DFT results

TaSiC2 in P3m1 was studied in PET-MAD-S 1.6 (machine-learned potential), where its GH equals 115.2 GPa, its VRH-averaged elastic modulus E equals 292.7 GPa, its elastic tensor component C11 equals 382.4 GPa, its elastic tensor component C12 equals 103.7 GPa, its elastic tensor component C13 equals 126.9 GPa and its elastic tensor component C33 equals 442.2 GPa.
MgZnSe2 in P63mc (at 4 GPa) was studied in LDA, where its unit-cell parameter a equals 3.961 Å, its unit-cell edge length c equals 13.05 Å, its density equals 4.638 g/cm3, its average distance from each atom to its closest neighbor equals 2.405 Å, its smallest first-neighbour distance of magnesium equals 2.457 Å and its distance from magnesium to the furthest atom in its first coordination sphere equals 2.497 Å.
Within WC, V6O7F5 in C2, monoclinic is found to have a net magnetic moment μ of 0.61 μ_B/atom.
A two-dimensional (2D) nanosheet of CrCl3 was studied in LDA+U, where its electron effective mass equals 3.35 m_e.
Ga7P4As3 in R3 (-0.5% biaxial strain in the (0001) plane) was studied in PBEsol, where its unit-cell parameter a equals 10.29 Å, its unit-cell edge length c equals 9.600 Å, its density equals 4.730 g/cm3, its average distance from each atom to its closest neighbor equals 2.368 Å, its smallest first-neighbour distance of phosphorus equals 2.350 Å and its distance from phosphorus to the furthest atom in its first coordination sphere equals 2.366 Å.
TiMo2SnS8 in C2/m, monoclinic was studied in r²SCAN, where its smallest first-neighbour distance of sulfur equals 2.405 Å and its distance from sulfur to the furthest atom in its first coordination sphere equals 2.613 Å.
Within PBE+U, MgCuCrO4 in Pnma, orthorhombic is found to have a formation enthalpy of -1.90 eV/atom.
Within PBEsol, PtNiS2 in Pmmm, orthorhombic (-3% (001) biaxial strain) is found to have a unit-cell parameter a of 3.153 Å, a lattice parameter b of 3.385 Å, a unit-cell edge length c of 6.056 Å, a density of 8.168 g/cm3, an average distance from each atom to its closest neighbor of 2.188 Å and a smallest first-neighbour distance of nickel of 2.149 Å.
ZrTa3C4 in R-3m was studied in PBE, where its density equals 12.18 g/cm3, its average distance from each atom to its closest neighbor equals 2.253 Å, its unit-cell parameter a equals 3.202 Å, its unit-cell edge length c equals 31.43 Å and its average of the 6 shortest interatomic distances from the Ta site equals 2.246 Å.
Within r2SCAN+D3(BJ), WMo3S4Se4 in P3m1 (+2% biaxial strain in the (0001) plane, other dimensions held) is found to have an E(ε) − E(0) of 11.84 meV/atom and an average in-plane stress (σxx + σyy)/2 (tensile > 0) of 4.931 GPa.
rock-salt BaS was studied in PBE, where its ν_VRH equals 0.255, its longitudinal wave velocity of the polycrystalline aggregate equals 4.188 km s⁻¹, its isotropic aggregate VS equals 2.401 km s⁻¹ and its elastic-constant Debye temperature TD equals 247.2 K.
TaMo2C3 in P-6m2, hexagonal (+1.6% uniaxial deformation along [0001]) was studied in PBE, where its mean atomic volume equals 10.9 Å³/atom.
FePt2Mn in Pmmm, orthorhombic (uniaxially strained by -3% along [010], zero transverse strain) was studied in PET-OMat-S (machine-learned potential), where its E(ε) − E(0) equals 18.62 meV/atom and its uniaxial stress (tension positive) equals -16.12 GPa.
In the lab, unstrained TaO2F (perovskite-type with empty A site, Pm-3m) shows a band gap of 4.1 eV (powder, diffuse reflectance). TaO2F in P4/mmm (+0.75% uniaxial strain along [110]) was studied in GW (G0W0 from PBE), where its calculated smallest valence-to-conduction band gap at the same k-point equals 3.893 eV.
Experimentally, unstrained BN (F-43m) has a volume of 5.91 Å³/atom (diffraction). Within GFN1-xTB (tight binding), wurtzite BN (-2.4% uniaxial deformation along [11-20]) is found to have a mean atomic volume of 5.8 Å³/atom.
When unstrained TiFe2Sn (Fm-3m) is measured, the volume is 13.96 Å³/atom (diffraction). Within PET-OMAD-S (machine-learned potential), Heusler TiFe2Sn in Fm-3m, cubic (-1.5% (001) biaxial strain) is found to have a mean atomic volume of 13.0 Å³/atom.
Experiment gives PbO2 (P42/mnm) a volume of 13.88 Å³/atom (diffraction). rutile PbO2 was studied in PBEsol, where its mean atomic volume equals 14.2 Å³/atom.
Within PET-OMat-S (machine-learned potential), TaMoC2 in R-3m, rhombohedral (+3.6% biaxial strain parallel to (10-10), zero out-of-plane strain) is found to have an E(ε) − E(0) of 58.11 meV/atom and an average in-plane stress (σxx + σyy)/2 (tensile > 0) of 22.26 GPa.
Within r²SCAN, Na2HgF4 in I4/mmm, tetragonal (pressurized to 2 GPa) is found to have a calculated smallest valence-to-conduction band gap at the same k-point of 3.702 eV.
Within PBEsol, scheelite-type ZrSiO4 (remark: doubtful) is found to have an electron effective mass of 3.45 m_e.
Within r2SCAN+D4, BiSbSe2I2 in Pmn21, orthorhombic is found to have a calculated smallest valence-to-conduction band gap at the same k-point of 1.685 eV.
Within PBE, YSc2N3 in P-3m1 (-0.8% uniaxial strain along [1-100]) is found to have an average Poisson strain of 0.163 %.
Within PBEsol, TaHfCN in P3m1, trigonal (using the TaNbCN cell parameters) (remark: without LO-TO splitting) is found to have a highest Γ-point phonon frequency of 703 cm^-1.
Within PBEsol, a sheet of CrPCl (+2% uniaxial strain in its plane, at right angles to a shortest lattice vector) is found to have a largest atomic spin magnetic moment of 2.149 Bohr magnetons, an E(ε) − E(0) of 2.192 meV/atom and a uniaxial stress (tension positive) of 1.024 N/m.
MoAg in Cmmm, orthorhombic was studied in PBE (remark: doubtful), where its unit-cell parameter a equals 3.465 Å, its lattice parameter b equals 4.038 Å, its unit-cell edge length c equals 4.699 Å and its distance from silver to the furthest atom in its first coordination sphere equals 3.098 Å.
Within LDA, InGa2N3 in I-4m2 (+1% uniaxial strain along [001]) is found to have an electron effective mass of 0.09 m_e.
Within LAK, InGa2AlO6 in Cm, monoclinic is found to have a calculated electronic band gap of 3.28 eV.
Zr3Mn in P4/mmm, tetragonal was studied in PBEsol, where its average DOS within approximately ±0.2 eV of the Fermi level equals 1.329 states/eV per atom and its ⟨vF⟩ equals 2.995 10⁵ m/s.
Al3P2As in P3m1, trigonal was studied in PBEsol, where its electron effective mass equals 0.35 m_e.
Within LDA, MnFe2Pd4Pt5 in Pmm2, orthorhombic is found to have an average DOS within approximately ±0.4 eV of the Fermi level of 0.961 states/eV per atom, an electron spin polarization in an energy window around EF of -23.64 % and a largest atomic spin magnetic moment of 3.607 Bohr magnetons.
Within r²SCAN, CsRb in P4/mmm, tetragonal is found to have an average DOS within approximately ±0.2 eV of the Fermi level of 0.885 states/eV per atom and a ⟨vF⟩ of 5.012 10⁵ m/s.
Within PBE, NdFe3B4 in Pm, monoclinic is found to have an average DOS within approximately ±0.2 eV of the Fermi level of 0.869 states/eV per atom, an electron spin polarization in an energy window around EF of 31.16 % and a largest atomic spin magnetic moment of 2.780 Bohr magnetons.